DFT results

Al8CoFeMn2 [I4/mmm, no. 139] by HSE06 hybrid DFT (remark: doubtful) -> energy of mixing ΔE_mix (reference states: MnFeAl4 and MnCoAl4, both in space group P4/mmm) 7.952 meV per atom
MgAuPtAl [F-43m] by rVV10 -> theoretical bandgap 0.0 eV
BeGaAlSe4 [I-4], +0.8% biaxial strain in the (001) plane by DFT-LDA -> theoretical direct band gap 1.556 eV
Ag2CoS4Sn [I-42m, no. 121], -1.6% biaxial strain in the (100) plane by HISS -> theoretical bandgap 2.2 eV
Sc4RhIn [P4/mmm] by r2SCAN+D3(BJ) -> enthalpy of formation -0.6 eV/atom
AlB7N8 [P3m1, no. 156], +1% biaxial strain in the (0001) plane by r2SCAN meta-GGA -> lowest optical-branch frequency at the BZ center (negative for an imaginary mode) 135.8 cm⁻¹, κl,avg (300 K) 216.2 W m⁻¹ K⁻¹, basal-plane (⊥ c) lattice thermal conductivity at T = 300 K 272.1 W m⁻¹ K⁻¹, lattice contribution to the c-axis thermal conductivity at 300 K 104.3 W m⁻¹ K⁻¹, average lattice thermal conductivity of the isotopically pure crystal at 300 K 284.2 W m⁻¹ K⁻¹
anatase titanium(IV) oxide [I41/amd, no. 141], +4.5% shear strain between [100] and [001] by DFT (PBEsol) -> lowest optical-branch frequency at the BZ center (negative for an imaginary mode) 133.6 cm⁻¹, basal-plane (⊥ c) lattice thermal conductivity at T = 300 K 10.15 W m⁻¹ K⁻¹; vs experimental value: TiO2 (I41/amd): thermal conductivity = 13.9 W/(m K) (film, 345 nm, in the basal plane, 295 K, beam-offset time-domain thermoreflectance)
MgLaCu2 [Fm-3m], +2.4% biaxial strain in the (111) plane by HSE12s -> theoretical bandgap 0.0 eV
Si2Ti2V [P4/mbm, no. 127], +1% uniaxial strain along [110] by MS2 -> electronic DOS in a window of about ±0.2 eV centered on the Fermi energy 0.524 states/eV per atom
NaSbSe2 [R-3m, no. 166], -0.75% biaxial strain in the (11-20) plane by HSE06 hybrid DFT (remark: without LO-TO splitting) -> highest phonon wavenumber at q = 0 (without LO–TO splitting) 197 cm⁻¹
NbSi6TaV [P2, no. 3] by HSE06 hybrid DFT -> theoretical bandgap 0.0 eV
N2NiPb2 [Fmmm, no. 69] by r2SCAN meta-GGA -> net magnetic moment μ 0.0 μ_B/atom
MoRu5 [P-62m, no. 189] by DFT (PBEsol) (remark: without LO-TO splitting) -> highest phonon wavenumber at q = 0 (without LO–TO splitting) 244 cm⁻¹
Nb2Ti6VZn3 [Cmmm, no. 65] by DFT (PBEsol) -> average volume per atom 16 Å³/atom
SiTeY2 [I41/amd, no. 141] by HSE06 hybrid DFT -> theoretical bandgap 0.0 eV
Br6CdInRb [P312, no. 149] by DFT (PBEsol) -> isotropic shear modulus μ (Hill approximation) 5.16 GPa, E_Hill 13.74 GPa, elastic constant C11 28.55 GPa, elastic constant C12 14.72 GPa, elastic constant C13 9.77 GPa